| Crystal | Symmetry | System | Theory | Result | experiment |
|---|---|---|---|---|---|
| cubic perovskite CsGeBr$_3$ | - | - | r²SCAN+rVV10 | calculated min. direct gap 0.55 eV | - |
| CaTa2S4 | Imm2 | - | r2SCAN | average volume per atom 19.9 Å³/atom | - |
| Li$_5$Tl$_2$ | #166 | - | r2SCAN | density ρ 5.68 g/cm^3; energy above the convex hull of competing phases -2 meV per atom; cohesive energy per atom 1.99 eV atom⁻¹; density of states at the Fermi level 0.33 per eV per atom | - |
| Na$_3$BP$_2$ | #14 | - | r²SCAN+rVV10 | average volume per atom 22.5 Å³/atom | volume = 23.12 Å³/atom (diffraction) |
| CuAlSi2P4 | I-4 | - | HSE06 | calculated min. direct gap 1.66 eV; density ρ 3.03 g/cm^3 | - |
| calcite-type FeBO3 | R-3c | - | derived from harmonic phonons (r²SCAN+U, with PBE+U's Born charges) | harmonic volumetric phonon heat capacity ρc_v at 298 K calculated with r²SCAN+U 2.85 MJ/(m³·K) | - |
| SrNiPdAs$_2$ | #139 | - | r²SCAN+rVV10 | formation energy from the elements -0.83 eV atom⁻¹ | - |
| Sc$_3$Be$_4$Si$_2$B$_2$ | #139 | - | PBEsol | density ρ 3.16 g/cm^3; density of states at the Fermi level 0.47 per eV per atom | - |
| Li$_{11}$N$_2$S$_2$ | #166 | - | r2SCAN | net magnetic moment μ 0.00 μ_B/atom | - |
| 1T-SnS$_2$ | - | - | r2SCAN | high-frequency relative permittivity 6.72 | electronic permittivity = 7.6 (in the basal plane, infrared reflectivity) |
| La2ThO4Te | P4/mmm | - | a calculation of effective masses (r²SCAN on HSE06's structure, without spin-orbit coupling) | averaged hole mass from the r2SCAN meta-GGA 0.67 m0; DOS effective mass of electrons m$_{de}$ 0.73 m0; effective electron mass m$_n$* in the direction of lowest mass 0.65 m0; electron effective mass in the heaviest direction 1.17 m0; splitting between the lowest and next conduction bands at the conduction band minimum 0.35 eV; hole DOS mass 4.27 m0 | - |
| NaRu2P2 | I4/mmm | - | r2SCAN | net magnetic moment μ 0.00 μ_B/atom | - |
| SnNbS$_4$ | #164 | - | r2SCAN | fraction of incident solar radiation absorbed by a flat surface 73 %; daylight transmittance at a film thickness of 200 nm 4 %; second-highest principal plasma energy divided by the highest 1; 555 nm reflectivity 26 %; negative of the ratio of the real to the imaginary part of the permittivity at 555 nm 0.00; reflectance contrast between polarisations at 555 nm 2 points | - |
| defect chalcopyrite HgGa$_2$S$_4$ | #82 | - | r2SCAN | electronic contribution to the dielectric constant from r2SCAN 6.13 | - |
| antiperovskite Mn$_3$SnN | #221 | double counting: fixed, kelvin: 600 | PBEsol+DMFT at 600 K with a fixed double counting, paramagnetic | PM-state E$_{gap}$ (DMFT) 0.0 eV; largest screened local moment along one axis from paramagnetic DMFT 3.1 μ_B; largest instantaneous local magnetic moment along one axis from DMFT 3.34 μ_B | - |
| FeN | #216 | - | HSE06 | maximum on-site magnetic moment 3.59 μ_B; μ_0M_s 0.00 T | - |
| YZrNbN$_3$ | #156 | - | PBEsol | net magnetic moment μ 0.00 μ_B/atom | - |
| BaAuPb$_3$ | #129 | - | r2SCAN | net magnetic moment μ 0.00 μ_B/atom | - |
| Sr$_2$PtGaGe$_2$ | #187 | - | PBEsol, from the Fermi surface | mean intraband plasma frequency 3.44 eV | - |
| K$_3$Lu(PO$_4$)$_2$ | #164 | - | r2SCAN | static dielectric constant κ 15.1 | - |
| D022 TiAl$_3$ | #139 | - | a learned potential, at 300 K with vibrations, on a structure that the potential relaxed and DFT didn't | finite-temperature volume V at 300 K (MLIP, vibrations included) 15.92 Å³/atom | - |
| RhTe$_6$Br$_3$ | #167 | - | G0W0 with spin-orbit coupling | calculated E$_g$ 1.50 eV | - |
| Na$_2$O$_2$ | #71 | - | HSE06 | calculated E$_g$ 3.97 eV | - |
| Zn(OH)F | #62 | - | r2SCAN | density ρ 4.51 g/cm^3; energy above the convex hull of competing phases 25 meV per atom; cohesive energy per atom 3.67 eV atom⁻¹ | - |